RbNbSe3 (Cmc21), -1% biaxial strain in the (001) plane | r2SCANh | calculated min. direct gap: 0.501 eV
monoclinic K2CdSnS3Se (Cm) | HSE06 | calculated min. direct gap: 2.453 eV
trigonal Cd3Be3S2Se4 (P3m1) | PBEsol | calculated min. direct gap: 1.056 eV
monoclinic Fr2Ga2P2O (C2/m) | r2SCANh | calculated min. direct gap: 1.977 eV
Al4AsSb3 (I-42m) | LDA | calculated min. direct gap: 1.095 eV
Cd3Zn3SeTe5 (P3m1), at 1.5 GPa | LDA | calculated min. direct gap: 0.197 eV
SrCa4O5 (C2/m), +1.6% biaxial strain in the (001) plane, other dimensions held | HSE06 | calculated min. direct gap: 5.490 eV
YClBr2 (C2/m), +0.75% biaxial strain in the (001) plane | DD-r2SCANH | calculated min. direct gap: 7.066 eV
rhombohedral magnesium cadmium zinc oxide (Mg2CdZn2O5) (R-3m), uniaxially strained by +1.5% along [1-100] | r2SCAN | calculated min. direct gap: 2.043 eV
trigonal hafnium platinum sulfide (Hf2PtS6) (P-3m1), uniaxially strained by -1% along [11-20] | r2SCAN50+SOC | calculated min. direct gap: 4.655 eV
orthorhombic barium cadmium fluoride (Ba2CdF6) (Immm) | r2SCAN+rVV10 | calculated min. direct gap: 5.468 eV
α-silicon nitride (P31c), applied [0001]–[11-20] shear of +4.5% | CAM-B3LYP | calculated min. direct gap: 9.445 eV [observed: unstrained Si3N4 (P31c): optical gap 5.6 eV (powder, diffuse reflectance edge)]
rhombohedral rubidium yttrium chloride (Rb3YCl6) (R-3) | HSE03 | calculated min. direct gap: 6.324 eV | G_VRH: 5.43 GPa | Young's modulus E in the Hill approximation: 14.39 GPa | elastic stiffness constant C11: 24.65 GPa | elastic stiffness constant C12: 12.73 GPa | elastic stiffness constant C13: 8.61 GPa
9R perovskite barium metasilicate, uniaxially strained by -4.5% along [1-100] | r2SCAN | calculated min. direct gap: 4.816 eV
zinc silicate-II | B1WC | calculated min. direct gap: 4.447 eV [observed: Zn2SiO4 (willemite, R-3): band gap 5.4 eV]
MgB2GeO6 (R-3) | r2SCAN | calculated min. direct gap: 5.479 eV
rhombohedral Zn3S2Se (R3m), (0001) in-plane biaxial strain of +4.5%, no out-of-plane cell relaxation | DSH | calculated min. direct gap: 2.962 eV
tetragonal strontium disulfide (I4/mcm), under an applied pressure of 1.5 GPa | HSE06 | calculated min. direct gap: 2.951 eV
trigonal SnPtS2Se2 (P3m1) | HISS | calculated min. direct gap: 2.054 eV
trigonal Ga3PAs2 (P3m1), uniaxially strained by +0.5% along [0001] | MS2 | calculated min. direct gap: 1.168 eV
tetragonal Ga2SiS (I-42d), ε = +2% along [100], all other strain components zero | HSE06 | calculated min. direct gap: 2.022 eV | strain-induced change in total energy: 2.755 meV atom⁻¹ | longitudinal stress in uniaxial tension (+) or compression (−): 2.015 GPa
orthorhombic Cu2ZnSiS2Se2 (Fmm2) | DD-r2SCANH | calculated min. direct gap: 2.116 eV
monoclinic magnesium tantalum nitride (Mg2TaN3) (C2/m) | optB86b-vdW | calculated min. direct gap: 1.536 eV
trigonal indium aluminum nitride (InAl2N3) (P3m1), uniaxially strained by -1% along [0001] | HSE06 | calculated min. direct gap: 2.414 eV
BeHg3S4 (P-43m) | HISS | calculated min. direct gap: 1.910 eV
BaNiO3 (P63mc) | WC | calculated min. direct gap: 1.154 eV
BaSr3Cl4I4 (I4mm) | DD-r2SCANH | calculated min. direct gap: 5.178 eV
monoclinic Ge2BiGaSe5 (Cm), at the lattice parameters of Ge2BiSbSe5 | evGW0@r2SCAN | calculated min. direct gap: 1.194 eV
monoclinic barium strontium calcium oxide (Ba2SrCaO4) (P2/m), applied [100]–[010] shear of +3.6% | MS1 | calculated min. direct gap: 2.852 eV
orthorhombic cesium rubidium silver antimonide (CsRbAgSb) (Ama2), (001) in-plane biaxial strain of +3%, no out-of-plane cell relaxation | HSE06 | calculated min. direct gap: 1.590 eV
Sb2S2Te (R-3m) | HSE06+D3(BJ) | calculated min. direct gap: 1.262 eV
tetragonal potassium thallium tantalum selenide (K2TlTaSe4) (I-42m), at the lattice parameters of Rb2TlTaSe4 | PBEsol | calculated min. direct gap: 2.132 eV